Computed values

Formula, Space group, Method, Remark, Result, measured
tetragonal Li3CuMn2Te4, No. 111, DFT (r2SCAN), -, "maximum atomic magnetic moment μ_max 4.27 Bohr magnetons; spontaneous magnetization 0.00 T; lowest energy among non-FM spin configurations, referenced to FM -89 meV per magnetic atom", -
trigonal Li2Cr3V2S8, No. 164, r²SCAN+rVV10, -, "maximum atomic magnetic moment μ_max 2.68 Bohr magnetons; spontaneous magnetization 0.00 T; lowest energy among non-FM spin configurations, referenced to FM -18 meV per magnetic atom", -
cubic FeRh4Al3, No. 229, DFT (r2SCAN), -, "maximum atomic magnetic moment μ_max 3.37 Bohr magnetons; spontaneous magnetization 0.00 T; unsigned degree of spin polarisation at E_F 0.0 %; lowest energy among non-FM spin configurations, referenced to FM -90 meV per magnetic atom", -
cubic HfMnPd2, No. 225, DFT (r2SCAN), -, "maximum atomic magnetic moment μ_max 4.25 Bohr magnetons; spontaneous magnetization 0.81 T; unsigned degree of spin polarisation at E_F 4 %; lowest energy among non-FM spin configurations, referenced to FM 12 meV per magnetic atom", -
tetragonal Cs2EuAlO4, No. 82, DFT (r2SCAN), the magnetic order is undecided, "maximum atomic magnetic moment μ_max 5.87 Bohr magnetons; spontaneous magnetization 0.42 T; lowest energy among non-FM spin configurations, referenced to FM 1 meV per magnetic atom", -
Ba2MnFeO6, R-3m, PBE+U, -, "maximum atomic magnetic moment μ_max 3.83 Bohr magnetons; spontaneous magnetization 0.35 T; lowest energy among non-FM spin configurations, referenced to FM -14 meV per magnetic atom", -
rhombohedral CoFe2VO6, No. 146, DFT (r2SCAN), -, "maximum atomic magnetic moment μ_max 3.70 Bohr magnetons; spontaneous magnetization 0.24 T; unsigned degree of spin polarisation at E_F 100 %; lowest energy among non-FM spin configurations, referenced to FM -98.5 meV per magnetic atom", -
rhombohedral VSiN2, No. 166, DFT (r2SCAN), -, "maximum atomic magnetic moment μ_max 1.82 Bohr magnetons; spontaneous magnetization 0.00 T; lowest energy among non-FM spin configurations, referenced to FM -443 meV per magnetic atom", -
hexagonal VO, No. 194, r²SCAN+U+rVV10, -, "maximum atomic magnetic moment μ_max 2.10 Bohr magnetons; spontaneous magnetization 0.00 T; lowest energy among non-FM spin configurations, referenced to FM -528.4 meV per magnetic atom", -
monoclinic Na3MnCl6, No. 14, r²SCAN+U, the magnetic order is undecided, "maximum atomic magnetic moment μ_max 3.79 Bohr magnetons; spontaneous magnetization 0.20 T; lowest energy among non-FM spin configurations, referenced to FM 0.0 meV per magnetic atom", -
tetragonal Ba2Sr2Fe4O9, No. 123, DFT (r2SCAN), -, "maximum atomic magnetic moment μ_max 3.53 Bohr magnetons; spontaneous magnetization 0.00 T; lowest energy among non-FM spin configurations, referenced to FM -165 meV per magnetic atom", -
hexagonal V4PdP5, No. 194, DFT (r2SCAN), -, "maximum atomic magnetic moment μ_max 1.19 Bohr magnetons; spontaneous magnetization 0.00 T; unsigned degree of spin polarisation at E_F 0.0 %; lowest energy among non-FM spin configurations, referenced to FM -52.9 meV per magnetic atom", -
trigonal LuCo2Al2, No. 164, DFT (r2SCAN), -, "maximum atomic magnetic moment μ_max 1.18 Bohr magnetons; spontaneous magnetization 0.00 T; unsigned degree of spin polarisation at E_F 0.0 %; lowest energy among non-FM spin configurations, referenced to FM -36 meV per magnetic atom", -
triclinic Na3CoO3, No. 2, DFT (r2SCAN), -, "maximum atomic magnetic moment μ_max 2.67 Bohr magnetons; spontaneous magnetization 0.00 T; lowest energy among non-FM spin configurations, referenced to FM -5 meV per magnetic atom", -
orthorhombic Ca2AlCrO5, No. 46, r²SCAN+U, -, "maximum atomic magnetic moment μ_max 2.35 Bohr magnetons; spontaneous magnetization 0.00 T; lowest energy among non-FM spin configurations, referenced to FM -85 meV per magnetic atom", -
monoclinic NaCrCl3, No. 9, r²SCAN+U, -, "maximum atomic magnetic moment μ_max 3.47 Bohr magnetons; spontaneous magnetization 0.41 T; lowest energy among non-FM spin configurations, referenced to FM 7 meV per magnetic atom", -
tetragonal LuVGe, No. 139, DFT (r2SCAN), -, maximum atomic magnetic moment μ_max 1.98 Bohr magnetons; spontaneous magnetization 0.00 T; unsigned degree of spin polarisation at E_F 0.0 %, -
tetragonal Li5Nd4C, No. 107, r²SCAN+rVV10, 4f moments left out; the magnetic order is undecided, "maximum atomic magnetic moment μ_max 0.15 Bohr magnetons; spontaneous magnetization 0.06 T; unsigned degree of spin polarisation at E_F 5 %; lowest energy among non-FM spin configurations, referenced to FM -3.2 meV per magnetic atom", -
Cs3NiO2(O2)2, P-1, r²SCAN+U, -, "maximum atomic magnetic moment μ_max 0.78 Bohr magnetons; spontaneous magnetization 0.05 T; lowest energy among non-FM spin configurations, referenced to FM -2 meV per magnetic atom", -
triclinic FeTiO3, No. 1, r²SCAN+U, -, "maximum atomic magnetic moment μ_max 3.83 Bohr magnetons; spontaneous magnetization 0.00 T; lowest energy among non-FM spin configurations, referenced to FM -46 meV per magnetic atom", "FeTiO3 (R-3): ordered moment = 4 μB (for Fe, approximate, neutron diffraction)"
fluorite-type MnF2, -, r²SCAN+U, -, "maximum atomic magnetic moment μ_max 4.40 Bohr magnetons; spontaneous magnetization 0.00 T; lowest energy among non-FM spin configurations, referenced to FM -6.8 meV per magnetic atom", "MnF2 (rutile, P42/mnm): ordered moment = 5 μB (for Mn)"
hexagonal Zr6TcSb2, No. 189, DFT (r2SCAN), -, "maximum atomic magnetic moment μ_max 0.11 Bohr magnetons; spontaneous magnetization 0.03 T; unsigned degree of spin polarisation at E_F 34 %; lowest energy among non-FM spin configurations, referenced to FM 7 meV per magnetic atom", -
Fr2MnTeO6, P-3m1, r²SCAN+U, -, "maximum atomic magnetic moment μ_max 2.74 Bohr magnetons; spontaneous magnetization 0.00 T; lowest energy among non-FM spin configurations, referenced to FM -7 meV per magnetic atom", -
double perovskite Sr2CoFeO6, No. 225, DFT (r2SCAN), -, "maximum atomic magnetic moment μ_max 2.71 Bohr magnetons; spontaneous magnetization 0.74 T; unsigned degree of spin polarisation at E_F 88 %; lowest energy among non-FM spin configurations, referenced to FM 57 meV per magnetic atom", "SrFe0.5Co0.5O3 (alloy, Pm-3m): saturation moment per atom = 0.6 μB"
orthorhombic K2Mn3S4, No. 21, DFT (PBE), -, maximum atomic magnetic moment μ_max 3.70 Bohr magnetons; spontaneous magnetization 0.29 T, -
MnSbSe2I, C2/m, r²SCAN+rVV10, -, "maximum atomic magnetic moment μ_max 4.43 Bohr magnetons; spontaneous magnetization 0.00 T; lowest energy among non-FM spin configurations, referenced to FM -23 meV per magnetic atom", -
rhombohedral Zn2Mn3OsO8, No. 166, DFT (r2SCAN), -, "maximum atomic magnetic moment μ_max 3.68 Bohr magnetons; spontaneous magnetization 0.82 T; unsigned degree of spin polarisation at E_F 100 %; lowest energy among non-FM spin configurations, referenced to FM -63.2 meV per magnetic atom", -
orthorhombic K2Ca2CuO2(CO3)2, No. 69, DFT (r2SCAN), -, "maximum atomic magnetic moment μ_max 0.50 Bohr magnetons; spontaneous magnetization 0.00 T; lowest energy among non-FM spin configurations, referenced to FM -66 meV per magnetic atom", -
trigonal Mg4NiO4(OH)2, No. 164, r²SCAN+U+rVV10, the magnetic order is undecided, "maximum atomic magnetic moment μ_max 1.70 Bohr magnetons; spontaneous magnetization 0.21 T; lowest energy among non-FM spin configurations, referenced to FM 0.0 meV per magnetic atom", -
TiVO4, I41md, DFT (PBE), -, "maximum atomic magnetic moment μ_max 0.75 Bohr magnetons; spontaneous magnetization 0.19 T; unsigned degree of spin polarisation at E_F 100 %; lowest energy among non-FM spin configurations, referenced to FM 42 meV per magnetic atom", -
monoclinic LiCr2F6, No. 15, r²SCAN+U, -, "maximum atomic magnetic moment μ_max 3.18 Bohr magnetons; spontaneous magnetization 0.82 T; lowest energy among non-FM spin configurations, referenced to FM 3 meV per magnetic atom", -
orthorhombic MnNiAs, No. 62, DFT (r2SCAN), -, "maximum atomic magnetic moment μ_max 3.92 Bohr magnetons; spontaneous magnetization 1.12 T; unsigned degree of spin polarisation at E_F 78 %; lowest energy among non-FM spin configurations, referenced to FM 8.6 meV per magnetic atom", -